DFT results

* Fe$_{2}$AlB$_{2}$ MAB phase: phonons alone in PBEsol, with the spins held in order, at 300 K mean free path of conduction electrons at 300 K limited by lattice vibrations alone 5.8 nm, resistivity due to electron-phonon scattering at 300 K 31.77 micro-ohm cm; vs experiment: resistivity = 230 μΩ cm (polycrystal, 295 K)